rock-salt gallium monotelluride, -3% uniaxial strain parallel to [111] | PET-OMat-S (machine-learned potential) | cell volume per atom 25.6 A^3/atom; vs experiment: unstrained GaTe (C2/m): volume = 29.94 Å³/atom (diffraction)
CoPdSn₂ (space group P3̄m1) | PBEsol | cell volume per atom 18.0 A^3/atom